crystal, space group, system, theory, remark, result, observed
monoclinic ThNiGe3, "P2/m, no. 10", "(111) slab, no spin", r²SCAN, perhaps lowered by a distortion, surface energy 0.95 J m⁻², -
rhombohedral Mg2TeSe, "R3m, no. 160", "temperature: 300, mass of: Mg, mass: 72.0", "Boltzmann equation in r²SCAN+rVV10, with Mg's mass set to 72", -, "share of κ_lat due to interband phonon tunnelling at 300 K (r2SCAN, Boltzmann equation, mass substitution on one element) 0.69 %; four-phonon contribution to the total scattering rate of heat-carrying phonons at 300 K with one element's mass modified (BTE, r2SCAN) 15.3 %; mean free path above which phonons carry half of the heat at 300 K (Boltzmann transport equation, r²SCAN, altered mass for one element) 68.6 nm; lattice thermal conductivity along the a axis at 300 K from the Boltzmann transport equation in r2SCAN with the atomic mass of one element changed 9.13 W/mK; b-direction κph at 300 K from the Peierls–Boltzmann equation at the r²SCAN level, with one element assigned a different atomic mass 9.13 W/mK; lattice thermal conductivity along the c axis at 300 K (BTE, r2SCAN, one element's mass modified) 7.53 W/mK", -
Cu2BeSiTe4, I-42m, -, r²SCAN, -, shear modulus 32 GPa; elastic modulus 80 GPa, -
monoclinic CuMgP2O7, "P21/c, no. 14", -, r²SCAN+U, -, net magnetic moment μ 0.00 μB/atom, -
orthorhombic Sr5In2Bi6, "Pbam, no. 55", -, r²SCAN, -, mean atomic volume 36.2 A^3/atom, -
trigonal Al2SiTe, "P-3m1, no. 164", -, HSE06, -, calculated Eg 0.45 eV, -
Mg3Au2Zn, P-3m1, -, "r²SCAN, from the optical spectrum", -, intraband plasma energy ħω_p 8.06 eV, -
tetragonal Hf2Zn3, "I4/mmm, no. 139", -, r²SCAN, -, intermediate-to-maximum principal plasma frequency ratio 1; α_sol (flat surface) 40 %; visible light transmission (VLT) at 10 nm film thickness 31 %; localized surface plasmon resonance quality factor −ε1/ε2 at 633 nm 0.29; reflectance at 633 nm 57 %; reflectivity difference ΔR between polarisations at λ = 633 nm 7 points, -
ZrRh2Cu, Fm-3m, -, r²SCAN, -, shear modulus 48 GPa; elastic modulus 133 GPa, -
rhombohedral LiScO2, "R-3m, no. 166", carriers: electrons, "full matrix elements in PBEsol, on HSE06's bands", -, μn computed using full matrix elements 46 cm2/V·s, -
alpha-Bi2O3, -, -, r²SCAN+rVV10, -, "lattice thermal conductivity κa at 300 K from r2SCAN BTE calculations 2.39 W/mK; lattice thermal conductivity along the b axis at 300 K (BTE, r2SCAN) 1.70 W/mK; c-axis phonon thermal conductivity κph at T = 300 K (Boltzmann transport equation, r²SCAN meta-GGA) 2.18 W/mK; Λ at κ_cum/κL = 0.5 (r2SCAN phonon BTE, 300 K) 17.7 nm; lattice contribution to the thermal conductivity at 300 K (directional average, single isotope per element, r2SCAN + BTE) 2.13 W/mK; four-phonon scattering rate of heat-carrying phonons normalized to their total rate at 300 K (Boltzmann equation, r2SCAN functional) 9.2 %", -
tetragonal BaAlGeF, "P4/nmm, no. 129", (102) slab, r²SCAN, -, WF 3.02 eV, -
Sc2BiP, P63/mmc, -, r²SCAN+rVV10, -, formation energy from the elements -1.26 eV/atom, -
Ag3ZrTe4, P-43m, -, r²SCAN, -, crystallographic density Dx 5.75 g/cc; energy above the convex hull of competing phases 55 meV atom⁻¹; crystal binding energy relative to isolated atoms 3.33 eV/atom; density of states at the Fermi level 1.11 per eV per atom, -
tetragonal Zr3GeO8, "I-42m, no. 121", -, G0W0 with spin-orbit coupling, -, calculated Eg 6.15 eV, -
monoclinic KSb, "P21/c, no. 14", -, r²SCAN, -, formation energy from the elements -0.58 eV/atom, "formation enthalpy = -82.42 kJ/mol (298.15 K, National Bureau of Standards selected value)"
orthorhombic CuRuO4, "Pnc2, no. 30", -, "r²SCAN, from the optical spectrum", -, intraband plasma energy ħω_p 1.88 eV, -
Pb2OF2, P42/nmc, -, "r²SCAN with independent particles and HSE06's gap, at 589 nm", -, birefringence at 589 nm (if below the direct band gap) 0.023; sub-direct-gap refractive index n(589 nm) 2.07, -
Bi3Te2S, P-3m1, -, G0W0@HSE06 with spin-orbit coupling, -, classification margin from one-shot GW 0.50 eV, -
orthorhombic Ta3SiC, "Cmcm, no. 63", -, r²SCAN, -, width of the energy window where the principal components of Re ε differ in sign 0.00 eV; chroma C* 4; CIE L* 76.6; redness (a*) 4; CIE 1976 colour parameter b* 1; lowest principal plasma energy 3.23 eV, -
orthorhombic Sr2Sn, "Pnma, no. 62", -, HSE06+D3, -, "calculated smallest direct band-gap energy Eg,dir 0.27 eV; calculated electronic band gap Eg with SOC included 0.25 eV; crystallographic density Dx 4.59 g/cc; energy above the convex hull of competing phases -71 meV atom⁻¹", "density = 4.29 g/cm³ (NiSiTi type, X-ray diffraction)"
orthorhombic CaAg4Al, "Cmmm, no. 65", -, r²SCAN, -, mean atomic volume 20.1 A^3/atom, -
monoclinic Cs3Nb2S11, "P21/c, no. 14", -, HSE06, -, calculated Eg 2.39 eV, -
Ca2MnZn2As2O2, I4/mmm, (103) surface, r²SCAN, -, surface energy 0.71 J m⁻², -
orthorhombic V3B4, "Immm, no. 71", -, r²SCAN, -, "r2SCAN square-wire resistivity ρ (w = 8 nm, T = 300 K, any SOC correction included) 18.4 μΩ-cm; r2SCAN Drude scattering time τ of electrons at 300 K, including any SOC correction 19.5 fs; electrical resistivity due to phonon scattering at 77 K in the Ziman approximation, using r2SCAN with any correction for spin-orbit interaction 0.37 μΩ-cm; r2SCAN plasma energy including any spin-orbit correction 4.97 eV; r2SCAN phonon-limited temperature coefficient of resistivity α at 300 K with any correction for spin-orbit coupling 0.493 % per K; maximum-to-minimum directional resistivity ratio 1.31", -
AlGeSe, R-3m, -, G0W0 with the Wannier-Mott model (from r²SCAN), with the binding by the Wannier-Mott model, calculated optical gap E_opt from G_0W_0 plus the Bethe-Salpeter equation 1.69 eV; G0W0-BSE energy of the first direct exciton 1.72 eV, -
Y3CBi, Cmcm, no spin, rev-vdW-DF2, -, formation energy from the elements -0.65 eV/atom, -
orthorhombic Rb3In2Sb2, "Immm, no. 71", -, r²SCAN+rVV10, -, calculated Eg 0.00 eV, -
tetragonal Mg2MnPd6, "P42/mnm, no. 136", (201) slab, r²SCAN, -, surface energy 1.50 J m⁻², -
rhombohedral Mg3WO6, "R-3, no. 148", temperature: 100, Boltzmann equation in r²SCAN, -, "average κL at 100 K (BTE, r2SCAN) 16.70 W/mK; smallest principal value of the lattice thermal conductivity tensor at 100 K from the Boltzmann transport equation with r²SCAN 15.63 W/mK; lattice thermal conductivity anisotropy ratio κ_max/κ_min at 100 K (BTE, r2SCAN) 1.10; mean relative phonon linewidth at 100 K (BTE, r2SCAN) 0.81 %", -
rhombohedral Er7FeI12, "R-3, no. 148", -, r²SCAN, 4f moments left out; the magnetic order is undecided, largest atom-resolved magnetic moment 0.49 Bohr magnetons; magnetization 0.00 T; energy advantage of parallel spin alignment over the best alternative arrangement 0.0 meV per magnetic atom, -
rhombohedral La2Pd15Ag2, "R-3m, no. 166", -, PBEsol, -, line resistivity at 8 nm linewidth and 300 K (square cross-section) 75.0 μΩ-cm, -